DFT results

When Ba4La2Fe3GaO12F2 (space group P4mm) is calculated with r2SCAN+U, the maximum local magnetic moment is 3.88 μ_B and the μ_0M_s is 0.00 T. We ran DFT-r2SCAN on a Mg2PtCu3(20-25) slab (space group R-3m) and found that its vacuum work function is 3.87 eV. When LiTiAl6 (space group P4/mmm) is calculated with DFT-r2SCAN, the density is 2.87 g cm⁻³, the E_hull (compound itself excluded from the hull) is 29 meV per atom, the cohesive energy (E_coh) is 3.73 eV atom⁻¹ and the total DOS at the Fermi energy is 0.42 per eV per atom. We ran r2SCAN+rVV10 on CsRbAg2PdTe3 (space group P21/m) and found that its bulk elastic modulus is 28 GPa. We ran r2SCAN+rVV10 on CaAl2Se4 (space group P-3m1) and found that its elastic shear modulus is 19 GPa and its E is 48 GPa. When BaCo2Si2 (space group I4/mmm) (elements: metals) is calculated with DFT-r2SCAN, the minimum site-exchange energy of two unlike atoms is 3.17 eV. When a Mg5InBi4(0001) slab (space group P-3m1) is calculated with r2SCAN+rVV10, the vacuum work function is 4.53 eV. When Rb4Sc19In10 (space group P-3m1) is calculated with r2SCAN+rVV10 (remark: the magnetic order is undecided), the maximum local magnetic moment is 0.44 μ_B, the μ_0M_s is 0.09 T, the unsigned degree of spin polarisation at EF is 77 % and the energy advantage of parallel spin alignment over the best alternative arrangement is 0.0 meV per magnetic atom. We ran r2SCAN+rVV10 on Rh3SbTe2 (space group Cmcm) and found that its ΔHf is -0.41 eV atom⁻¹. We ran DFT-r2SCAN on NiGaSi (space group Pnma) and found that its magnetic moment per atom is 0.00 Bohr magnetons per atom. We ran DFT-r2SCAN on NaLi2Hf6B14 (space group R-3m) and found that its ΔHf is -0.87 eV atom⁻¹. We ran DFT-r2SCAN on LiZr3C2O2 (space group R-3m) and found that its density is 5.82 g cm⁻³, its E_hull (compound itself excluded from the hull) is 28 meV per atom, its cohesive energy (E_coh) is 6.93 eV atom⁻¹ and its total DOS at the Fermi energy is 0.11 per eV per atom. We ran DFT-HSE06 on SrLaMg2O3F3 (space group Pmc21) and found that its ΔHf is -3.43 eV atom⁻¹. When a V_O center in Li17In21O40 (space group P1) is calculated with the study of a defect (r2SCAN, against HSE06's band edges), the E_f(V_O) at EF = E_VBM + Eg/2 in the O-poor limit is -1.28 eV. When a spinel CdCr2Se4(100) slab (space group Fd-3m) is calculated with DFT-r2SCAN, the surface energy σ is 0.69 J m⁻². We ran DFT-r2SCAN on Rh2Pd2HgGa3 (space group P4/mmm) and found that its bulk elastic modulus is 161 GPa. We ran the study of a defect (r2SCAN, against HSE06's band edges) on interstitial Li in NdAlO3 (space group Cmcm) and found that its ΔEf of the defect at midgap under optimal growth conditions for its formation is -0.41 eV and its E_f(Li_i) at EF = E_VBM + Eg/2 with μ_Li at its elemental value is -1.23 eV. We ran DFT-PBEsol on NaTi2Ta2N5 (space group C2/m) and found that its density is 9.04 g cm⁻³, its E_hull (compound itself excluded from the hull) is 71 meV per atom and its total DOS at the Fermi energy is 0.30 per eV per atom. When Nb2MoO6(SO4)2 (space group P-1) is calculated with DFT-HSE06, the calculated band-gap energy is 3.35 eV. When Ga3AlO6 (space group R-3) is calculated with DFT-HSE06, the calculated min. direct gap is 5.45 eV, the density is 5.91 g cm⁻³ and the E_hull (compound itself excluded from the hull) is 29 meV per atom. As measured, Al0.5Ga1.5O3 (alloy, monoclinic beta, C2/m) has a band gap of 5.15 eV (film, XPS energy loss onset). When IrPtSi (space group F-43m) is calculated with DFT-r2SCAN, the calculated band-gap energy is 0.00 eV. We ran DFT-r2SCAN on Ca2Tl3InN (space group R3m) and found that its cell volume per atom is 25.0 Å3/atom. When Hf2SiN4 (space group Fd-3m) is calculated with DFT-r2SCAN, the bulk elastic modulus is 251 GPa. When a Sc2MoAl3(20-25) slab (space group R-3m) is calculated with DFT-r2SCAN, the vacuum work function is 3.64 eV.